When a Hf3Ti2N5(110) slab (space group I4/mmm) (8.8 Å film) is calculated with HISS, the calculated band gap Eg is 0.00 eV.

We ran HSE06 on a Cu3InSe4(100) slab (space group I-42m) (14.0 Å film) and found that its vacuum work function is 5.32 eV.

When Hf3C2O (space group C2/m) is calculated with PBEsol, the volume per atom is 12.0 Å³ per atom.

We ran LDA on N on the O site (site 1 of 9) in GaAlO3 (space group Cm) (1 in 27) (remark: doubtful) and found that its calculated largest eigenvalue gap in the neighborhood of the Fermi level is 1.721 eV. Experiment gives GaAlO3 (alloy, R-3c) a band gap of 6.45 eV (film, XPS energy-loss onset).

We ran r2SCAN on a neutral vacant Ta site in Ti3TaRu4 (space group P4/mmm) (32-atom cell) and found that its density of electronic states g(E) within roughly 0.4 eV on either side of the Fermi level is 0.258 states/eV per atom.

When LiAg4Zn4 (space group I4/mmm) is calculated with PBEsol, the density of electronic states g(E) within roughly 0.4 eV on either side of the Fermi level is 0.263 states/eV per atom.

When Fe2Ge (space group P-62m) is calculated with PET-OMat-S (machine-learned potential), the volume per atom is 12.6 Å³ per atom.

We ran PBEsol on a thin (10-10)-oriented layer of GdPdSb (about 8 Å thick, with Au for the outermost Pd) and found that its average distance from each atom to its closest neighbor is 2.824 Å, its thickness d from the bottommost to the topmost atom is 6.597 Å and its first-neighbor distance from a substitutional site to the film's host atoms is 2.805 Å.

We ran r²SCAN+D3(BJ) on a nanosheet of KOsOCl4 (space group C2/m) (1 layer) and found that its ΔHf is -1.20 eV atom⁻¹.

We ran HSE06 on C on the Si site in Ni2SiO4 spinel (1 in 4) and found that its calculated largest eigenvalue gap in the neighborhood of the Fermi level is 4.273 eV, its calculated energy gap between occupied and unoccupied states is 4.273 eV, its total spin magnetic moment of the cell is 16 μ_B and its maximum atom-resolved spin moment is 1.705 μ_B.

When a nanosheet of Ti2CF2 MXene (2 layers) is calculated with LDA, the vacuum work function is 4.99 eV.

We ran r2SCAN on a neutral B interstitial in Ta6WC7 (space group P-1) (42-atom cell, from the pure elements) and found that its energy of formation is 3.03 eV.

We ran PBEsol on Ru on the In site in InBi (space group P4/nmm) (1 in 16) and found that its unit-cell edge length a is 4.973 Å, its length of lattice vector c is 4.660 Å, its average distance from the impurity site to the 12 nearest atoms is 3.392 Å and its change in average atomic volume is -1.624 %.

We ran PBEsol on MgSc2Co (space group P4/mmm) and found that its lowest q = 0 optical phonon frequency ν_opt (minus sign if imaginary) is 129.9 cm-1.

When a LiO2(001) slab (space group Pa-3) (9.6 Å film) is calculated with r2SCAN (remark: doubtful: the cells may be in different spin or electronic states, so their differences needn't come from the stated change), the calculated band gap Eg is 0.38 eV.

When CaCu3Ge4O12 (space group Im-3) is calculated with GAM, the maximum atom-resolved spin moment is 0.541 μ_B. As measured, CaCu3Ge4O12 (Im-3) has an ordered moment of 1.1 μB (polycrystal, for Cu, 5 K, SQUID saturation magnetization per Cu).